| Compound | Space group | System | Theory | Remark | Highest optical phonon frequency at Γ [cm^-1] | measured |
|---|---|---|---|---|---|---|
| NiAu<sub>5</sub> | No. 10 | - | EAM (force field) | without LO-TO splitting | 149 | - |
| MoAl3 | P63/mmc | - | EAM (force field) | without LO-TO splitting | 290 | - |
| LiTaSe2 | P63/mmc | on the lattice of LiTaS2 | r2SCAN | without LO-TO splitting | 493 | - |
| KrF<sub>3</sub> | No. 14 | at 0.5 GPa | HSE06+D3(BJ) | without LO-TO splitting | 613 | - |
| Hf3ZrO2Te2 | P3m1 | - | PBEsol | without LO-TO splitting | 342 | - |
| Ag2Zn3Al3 | R32 | - | PBEsol | without LO-TO splitting | 368 | - |
| PtZn<sub>7</sub>Cd | No. 42 | - | MACE-MPA-0 (machine-learned potential) | without LO-TO splitting | 162 | - |
| C<sub>12</sub>H<sub>12</sub>S<sub>4</sub> | No. 14 | at 1 GPa | PET-MAD-S 1.6+D3(BJ) (machine-learned potential) | without LO-TO splitting | 3112 | - |
| BaB<sub>2</sub>PbO<sub>6</sub> | No. 148 | - | N12 | without LO-TO splitting | 1236 | - |
| Zr4Fe7Ge6 | Im-3m | - | MACE-MPA-0 (machine-learned potential) | without LO-TO splitting | 268 | - |
| In<sub>2</sub>PAs | No. 156 | - | PBEsol | without LO-TO splitting | 319 | - |
| COS | No. 160 | at 1.5 GPa | r2SCAN+D3(BJ) | without LO-TO splitting | 2050 | COS (R3m): highest zone-centre phonon 2004 cm⁻¹ (film, 65 K, infrared transmission at normal incidence) |